Computed values

r2SCAN0 run on monoclinic Cs₂CN₂ in No. 12 finished: computed bandgap energy = 4.65 eV
DFT (PBEsol) run on Ga5PAs3Sb in R3m, +1.5% uniaxial strain along [11-20] finished: computed bandgap energy = 0.00 eV
HISS run on tetragonal NbWRu₆Si₄ in No. 139, -1% uniaxial deformation along [001] finished: computed bandgap energy = 0.00 eV
HSE06 hybrid DFT run on monoclinic cadmium(II) selenide in No. 11, external pressure of 1.5 GPa finished: computed bandgap energy = 0.95 eV [experiment: CdSe (P63mc) at ambient pressure: band gap = 1.74 eV (300 K)]
rSCAN run on cubic Li₆PO₅I in No. 216 finished: computed bandgap energy = 6.08 eV
PBEsol+D3(BJ) run on tetragonal ordered AlP₀.₂₅As₀.₇₅ in No. 115, (001) in-plane biaxial strain of +3% finished: computed bandgap energy = 0.98 eV
AM05 run on tetragonal V₂Ru₃Zn in No. 123 finished: computed bandgap energy = 0.00 eV
DD-r2SCANH run on BaMgBiF in P4/nmm finished: computed bandgap energy = 1.86 eV [experiment: band gap = 0.9 eV (LaOAgS-type (1111) tetragonal, powder, diffuse reflectance)]
HSE06 hybrid DFT run on monoclinic Sr₂HgO₂Cl₂ in No. 12, (001) in-plane biaxial strain of +0.5% finished: computed bandgap energy = 4.95 eV
HSE06 hybrid DFT run on TaIn2 in P4/mmm finished: computed bandgap energy = 0.00 eV
r2SCAN meta-GGA run on triclinic RbSnAlF₆ in No. 1, at the lattice parameters of CsSnAlF₆ (remark: doubtful) finished: computed bandgap energy = 4.89 eV
HSE06 hybrid DFT run on orthorhombic Ti₂N₂O in No. 36 finished: computed bandgap energy = 3.24 eV
SCAN run on trigonal ordered Cs₁.₅Rb₀.₅NaP in No. 156 finished: computed bandgap energy = 0.71 eV
HSE06 hybrid DFT run on triclinic MgBeSn₂P₂As₂ in No. 1 finished: computed bandgap energy = 1.53 eV
HSE06 hybrid DFT run on cubic TiIrCuAl in No. 216 finished: computed bandgap energy = 0.00 eV
LAK run on trigonal Lu₃Ag₂Al in No. 164, at the lattice parameters of Y₃Ag₂Al finished: computed bandgap energy = 0.00 eV
DFT (PBEsol) run on MgLa2Ga3 in P4/mmm finished: computed bandgap energy = 0.00 eV
r2SCAN+rVV10 run on rhombohedral Sr₃NiO₄ in No. 167 finished: computed bandgap energy = 1.18 eV
HISS run on rhombohedral ordered In₀.₇₅Ga₀.₂₅As₀.₂₅Sb₀.₇₅ in No. 160 finished: computed bandgap energy = 0.27 eV
r2SCAN meta-GGA run on monoclinic KBr₂ in No. 12 (remark: doubtful: this method may have relaxed the cell to another structure than the given one) finished: computed bandgap energy = 2.42 eV
rMS-RPBEl run on hexagonal ZrVP in No. 189 finished: computed bandgap energy = 0.00 eV
HSE06 hybrid DFT run on rhombohedral Ga₂SnPbSe₂ in No. 160 finished: computed bandgap energy = 0.00 eV
HSE06 hybrid DFT run on orthorhombic Gd₂CoIr₅Pt₄ in No. 71 (remark: doubtful: the cell isn't fully relaxed) finished: computed bandgap energy = 0.00 eV
HSE06 hybrid DFT run on orthorhombic WRhO₄ in No. 65 finished: computed bandgap energy = 0.00 eV